Simulation summary

| Crystal | Space group | System | experiment | Functional | Remark | Result |
|---|---|---|---|---|---|---|
| bcc iron | Im-3m, #229 | - | band gap = 0 eV (a metal, no gap) | OFR2 | - | theoretical band gap 0.00 eV |
| C10H6Te2 | P-1 | -1.2% biaxial strain in the (001) plane | - | rVV10 | - | direction-averaged hole mass m_h (harmonic mean) 1.383 m_0; E(ε) − E(0) 0.151 meV/atom; direction-averaged in-plane stress σ_ip (positive for tension) -0.382 GPa |
| MoPd7 | P-6m2 | - | - | DFT-HSE06 | - | theoretical band gap 0.00 eV |
| carbon diselenide (CSe2) | Pnma, #62 | - | - | DFT (LDA) | doubtful: it includes the strain energy of another functional's geometry | ΔE_f 0.89 eV per atom |